Calculated properties

[r²SCAN+U+rVV10] FeO6SnTi in P2: V/N = 11.6 Å³/atom
[r²SCAN+rVV10] Te3YZr2 in P-6m2: V/N = 25.6 Å³/atom
[r²SCAN] PdSe4V in P-3m1: V/N = 21.4 Å³/atom
[r²SCAN+rVV10] GaHfO6Sb in P-31c: V/N = 12.7 Å³/atom
[r²SCAN+rVV10] HgI6W in P-1: V/N = 40.8 Å³/atom
[r²SCAN+rVV10] O3Os in P21/c: V/N = 11.4 Å³/atom
[r²SCAN+U] CoO4Sb in P21/c: V/N = 10.8 Å³/atom
[r²SCAN] Ru3Si in Pmma: V/N = 13.0 Å³/atom
[r²SCAN+rVV10] F2Te3Zr2 in P-1: V/N = 25.2 Å³/atom
[r²SCAN+rVV10] GeSe5V2 in P-1: V/N = 21.9 Å³/atom
[r²SCAN+rVV10] BiCoS5Y in P1: V/N = 21.9 Å³/atom
[HSEsol] BaSb2Te4 in Fdd2, no spin: V/N = 35.0 Å³/atom
[r²SCAN] GeP2Sr5 in Cmcm, treated as non-magnetic: V/N = 31.4 Å³/atom
[r²SCAN+rVV10] CCl6Ho in P-1: V/N = 23.9 Å³/atom
[r²SCAN] CoIr2 in P63mc: V/N = 13.3 Å³/atom
[r²SCAN] Al4Fe4Si in P4/m: V/N = 12.8 Å³/atom
[r²SCAN] Ag2Cl6Re in P-31m: V/N = 23.0 Å³/atom [observed: Ag2Cl6Re (R-3): volume 23.19 Å³/atom (293 K, diffraction)]
[r²SCAN] AlF3 in P42/mnm: V/N = 10.3 Å³/atom [observed: AlF3 (R-3c): volume 10.90 Å³/atom (diffraction)]
[r²SCAN] Ca3WInAs5 in P1: V/N = 27.0 Å³/atom
[r²SCAN] N5PrWZn3 in Ima2: V/N = 13.2 Å³/atom
[r²SCAN+U] BiMnO3 in R3: V/N = 12.4 Å³/atom
[HSE06+D3] BiCo2GaO5 in Pca21: V/N = 12.8 Å³/atom
[r²SCAN+rVV10] Zn3ZrS5 in P63/mmc: V/N = 21.2 Å³/atom
[r²SCAN] C2CaCo2Y in P-4m2: V/N = 15.7 Å³/atom